{"compound": "CdGa2S2Se2", "space_group": "C2", "method": "DFT (PBEsol)", "density [g/cm³]": 4.748, "mean distance to the nearest neighbour [Å]": 2.361, "lattice constant a [Å]": 7.856, "lattice constant b [Å]": 10.46, "lattice constant c [Å]": 5.572, "β of the conventional cell [°]": 133.6}
{"compound": "ordered InSb0.25As0.75", "space_group": "P3m1", "system": "-1.6% equibiaxial strain in (0001)", "method": "GFN1-xTB (tight binding)", "volume [Å³/atom]": 29}
{"compound": "Ga8Te2Se3S3", "space_group": "P3m1", "method": "DFT (PBE)", "remark": "doubtful: it includes the strain energy of another functional's geometry", "energy of formation [eV/atom]": -0.5}
{"compound": "Zn5S3Se2", "space_group": "R3m", "system": "+3% biaxial strain in the (10-10) plane, other dimensions held", "method": "DFT-LDA", "mean distance to the nearest neighbour [Å]": 2.373, "shortest distance from Se to its first shell of neighbours [Å]": 2.415, "longest distance from Se to its first shell of neighbours [Å]": 2.476}
{"compound": "Sr4BiNbO8", "space_group": "C2/m", "method": "SevenNet-l3i5 (machine-learned potential)", "lowest optical phonon at the zone centre (negative if imaginary) [cm⁻¹]": -209.1}
{"compound": "CdInAlO4", "space_group": "R3m", "system": "+1.5% biaxial strain in the (0001) plane, other dimensions held", "method": "DFT (PBEsol)", "mean distance to the nearest neighbour [Å]": 2.013, "shortest distance from In to its first shell of neighbours [Å]": 2.195, "longest distance from In to its first shell of neighbours [Å]": 2.234}
{"compound": "ScNbH2", "space_group": "Pmmm", "system": "+1.2% equibiaxial strain in (100)", "method": "PET-MAD-S 1.6 (machine-learned potential)", "lowest optical phonon at the zone centre (negative if imaginary) [cm⁻¹]": 195.8}
{"compound": "WSnTe4", "space_group": "P-6m2", "method": "HSE06 hybrid DFT", "theoretical band gap [eV]": 0.0}
{"compound": "Ca2ZrTiO6", "space_group": "P4/mmm", "method": "HSE06 hybrid DFT", "theoretical smallest direct gap [eV]": 4.051}
{"compound": "InGaAsSb", "space_group": "P3m1", "system": "under +1.5% shear between [0001] and [1-100]", "method": "DFT (PBEsol)", "energy relative to the unstrained cell [meV/atom]": 0.438, "shear stress [GPa]": 0.331}
{"compound": "Ni9GaAl2", "space_group": "P4/mmm", "system": "uniaxial strain ∥ [100]: +2%", "method": "DFT-LDA", "largest spin moment on one atom [μB]": 0.118, "energy relative to the unstrained cell [meV/atom]": 1.749, "uniaxial stress, positive in tension [GPa]": 2.660}
{"compound": "2H-SiC", "method": "DFT (PBEsol)", "shear modulus (Hill average) [GPa]": 182.8, "Young's modulus (Hill average) [GPa]": 430.6, "elastic constant C11 [GPa]": 501.0, "elastic constant C12 [GPa]": 111.8, "elastic constant C13 [GPa]": 58.95, "observed": "SiC (phase not stated): shear modulus = 181 GPa (ceramic, 99.99% purity); SiC (α, P63mc): Young's modulus = 390 GPa (ceramic, sintered)"}
{"compound": "PbZrO2Se", "space_group": "P4mm", "system": "+1% equibiaxial strain in (100)", "method": "GLLB-SC", "remark": "doubtful", "mean electron mass [m_e]": 0.54}
{"compound": "double perovskite Ba2YNbO6", "system": "uniaxial strain ∥ [111]: -1.5%", "method": "DFT (PBEsol)", "lowest optical phonon at the zone centre (negative if imaginary) [cm⁻¹]": -109.4}
{"compound": "TaMoS2Te2", "space_group": "P3m1", "system": "under an applied pressure of 3 GPa", "method": "DFT-LDA", "density of states within about 0.2 eV of the Fermi level [states/eV per atom]": 0.679}
{"compound": "Pd3Cu", "space_group": "Cmmm", "system": "+1.6% biaxial strain in the (001) plane", "method": "DFT (PBEsol)", "lattice constant a [Å]": 5.453, "lattice constant b [Å]": 7.787, "lattice constant c [Å]": 2.670, "density [g/cm³]": 11.21, "mean distance to the nearest neighbour [Å]": 2.670, "shortest distance from Cu to its first shell of neighbours [Å]": 2.670}
{"compound": "hcp Fe", "system": "under +2.25% shear between [1-100] and [11-20]", "method": "DFT (PBE)", "density of states within about 0.2 eV of the Fermi level [states/eV per atom]": 1.138, "mean Fermi velocity [10⁵ m/s]": 3.909, "energy relative to the unstrained cell [meV/atom]": 2.979, "shear stress [GPa]": 4.103}
{"compound": "BaNb3O6", "space_group": "R3m", "system": "uniaxial strain ∥ [0001]: -0.5%", "method": "DFT (PBEsol)", "lattice constant a [Å]": 12.16, "lattice constant c [Å]": 2.840, "density [g/cm³]": 7.020, "mean distance to the nearest neighbour [Å]": 2.117, "shortest distance from Nb to its first shell of neighbours [Å]": 2.061, "longest distance from Nb to its first shell of neighbours [Å]": 2.179, "observed": "unstrained BaNb3O6 (R3m): a = 11.433, c = 3.495 Å (diffraction)"}
{"compound": "SnSbBr", "space_group": "P3m1", "method": "r²SCAN+D3(BJ)", "mean Fermi velocity [10⁵ m/s]": 3.038}
{"compound": "SiSn", "space_group": "P63mc", "system": "at 2 GPa", "method": "r2SCAN meta-GGA", "volume [Å³/atom]": 26}
{"compound": "YScTa2O8", "space_group": "P2", "system": "uniaxial strain ∥ [100]: +0.75%", "method": "DFT-LDA", "lattice constant a [Å]": 5.001, "lattice constant b [Å]": 5.429, "lattice constant c [Å]": 5.119, "density [g/cm³]": 7.481, "mean distance to the nearest neighbour [Å]": 1.954, "shortest distance from Y to its first shell of neighbours [Å]": 2.192}
{"compound": "Ni3Te2", "space_group": "P2_1/m", "system": "-0.5% equibiaxial strain in (001)", "method": "PET-MAD-S 1.6 (machine-learned potential)", "energy relative to the unstrained cell [meV/atom]": 0.391, "mean in-plane stress, positive in tension [GPa]": -0.737}
{"compound": "ScGaAl2N4", "space_group": "Pm", "method": "DFT (PBEsol)", "hole mass (harmonic mean over directions) [m_e]": 3.058, "shear modulus (Hill average) [GPa]": 81.24, "Young's modulus (Hill average) [GPa]": 211.8, "Poisson's ratio (Hill average)": 0.304, "longitudinal speed of sound in a polycrystal [km/s]": 8.452}
{"compound": "HfZr4CN4", "space_group": "R-3m", "system": "+2% biaxial strain in the (11-20) plane", "method": "DFT-LDA", "density of states within about 0.2 eV of the Fermi level [states/eV per atom]": 0.302, "energy relative to the unstrained cell [meV/atom]": 15.18, "mean in-plane stress, positive in tension [GPa]": 10.31}